Simulation summary

HSE06@PBE predicts that Cd1 Te2 Zn1 in P3m1 has a computed min. direct gap of 1.354 eV.
r²SCAN gives KTlBr2 in P-3m1 a lowest optical phonon frequency at Γ (imaginary shown as negative) of 37.13 cm-1.
GGA-PBE predicts that Ge1 Si3 in P-3m1 has an electron effective mass of 0.30 m₀.
MACE-MPA-0 (machine-learned potential) predicts that Ba1 Ca1 Hf2 O6 in Pm (remark: doubtful) has a lowest optical phonon frequency at Γ (imaginary shown as negative) of 67.67 cm-1.
GGA-PBE predicts that Mg1 Pb4 S3 Se2 in Cm has an E_f of -0.7 eV per atom.
WC gives Bi1 La2 O6 Ru1 in R3 a net spin moment of 0.1 μB/atom.
GGA-PBEsol predicts that wurtzite GaSb in P63mc (-3% biaxial strain in the (10-10) plane, other dimensions held) has a lowest optical phonon frequency at Γ (imaginary shown as negative) of 19.67 cm-1.
WC predicts that K2 O3 Sn2 in I2_13 (+1.6% biaxial strain parallel to (111), zero out-of-plane strain) has a mh* (harmonic average over directions) of 0.202 m₀, a strain-induced change in total energy of 2.084 meV per atom and a mean in-plane normal stress in the tension-positive convention of 0.998 GPa.
HSE06@PBE gives Br8 Cd1 Li3 Na3 in C2/m ((100) biaxial strain, ε = +1.5%) a computed min. direct gap of 4.481 eV.
r2SCAN+D4 gives SiSbAsO7 in P63 (+2.4% biaxial strain in the (11-20) plane) a computed band gap Eg of 2.4 eV.
GGA-PBE gives Na1 Sb1 in Fd-3m a N(E) within ~0.2 eV of EF of 0.576 states/eV per atom.
GGA-PBEsol gives Al4 As3 Sb1 in R3m (at 4 GPa) a mh* (harmonic average over directions) of 0.258 m₀.
GGA-PBE gives Li1 O2 Ti1 in R3m an E_f of -2.6 eV per atom.
GGA-PBEsol predicts that calcite-type indium(III) borate ((0001) biaxial strain, ε = -0.5%) has a strain-induced change in total energy of 0.601 meV per atom and a mean in-plane normal stress in the tension-positive convention of -1.604 GPa.
rev-vdW-DF2 gives GeReS2Se2 in P3m1 an E_f of -0.2 eV per atom.
PW91 predicts that C2 Si1 W1 in Pm (ε_[010] = +1.5%, uniaxial) has a computed band gap Eg of 0.0 eV.
SCAN predicts that NbN in Fm-3m has a N(E) within ~0.2 eV of EF of 0.496 states/eV per atom.
GGA-PBEsol gives Hf1 O8 Ti1 Zr2 in I-4 (ε_[110] = -1%, uniaxial) a strain-induced change in total energy of -0.130 meV per atom and a uniaxial stress (+ tensile, − compressive) of 0.280 GPa.
GGA-PBE predicts that Al2 Cu1 Ni1 in P4/mmm ((001) biaxial strain, ε = +3.6%) has a cell volume per atom of 13 A^3/atom.
GGA-PBE gives Al2 As1 Sb1 in P3m1 a K0 of 56 GPa.
GGA-PBE gives Al1 In1 Sb2 in R3m (ε_[0001] = -3%, uniaxial) a lowest optical phonon frequency at Γ (imaginary shown as negative) of 38.09 cm-1.
MACE-MPA-0 (machine-learned potential) predicts that MgAl2HfO6 in R32 has an E_f of -3.1 eV per atom.
PBE0 gives Al6 As2 P3 Sb1 in P3m1 a computed band gap Eg of 1.8 eV.
PET-OMat-S (machine-learned potential) predicts that cubic perovskite lead metastannate (at 2 GPa) has a cell volume per atom of 14 A^3/atom. In the lab, PbSnO3 (Fd-3m) at ambient pressure shows a volume of 15.39 Å³/atom (diffraction).
GGA-PBEsol predicts that C5 Si7 in Cm has a theoretical density of 2.859 g/cm3, an average nearest-neighbor distance of 1.776 Å, an a-axis length of 16.86 Å, a b-axis length of 2.939 Å, a length of lattice vector c of 6.478 Å and a conventional unit cell angle β of 111.7 °.
GGA-PBEsol gives Al1 Bi1 La1 O6 Sc1 in P4/n an E_f of -2.9 eV per atom.
SCAN gives Au1 I1 Te2 in Pmma ((010) biaxial strain, ε = +1.5%) (remark: doubtful) a N(E) within ~0.2 eV of EF of 0.089 states/eV per atom.
GGA-PBE predicts that cubic perovskite SrNbO3 in Pm-3m (+2.4% biaxial strain in the (001) plane) has a mean in-plane normal stress in the tension-positive convention of 7.616 GPa.
GGA-PBEsol gives rock-salt tin monoarsenide in Fm-3m (at 2 GPa) a N(E) within ~0.2 eV of EF of 0.302 states/eV per atom, an average electron speed at the Fermi level of 15.40 10⁵ m/s, a polarization-averaged intraband plasma energy of 9.063 eV and a (ρλ)_avg over directions of 9.104 10⁻¹⁶ Ω m².
r²SCAN predicts that a 2D sheet of S1 Se3 Zr2 has an electron affinity χ of 5.2 eV.
GGA-PBE predicts that Cd1 Pb1 Te2 in R-3m ((0001) biaxial strain, ε = -0.5%) has an a-axis length of 4.458 Å, a length of lattice vector c of 21.98 Å, a theoretical density of 7.568 g/cm3, an average nearest-neighbor distance of 3.115 Å, a shortest Pb–X distance (X in the first shell) of 3.256 Å and a distance from Pb to its farthest first-shell neighbor of 3.256 Å.
DFT-LDA predicts that Bi2 S3 Sb1 in P-3m1 (remark: doubtful) has a Fermi-level density of states of 0.525 states/eV per atom.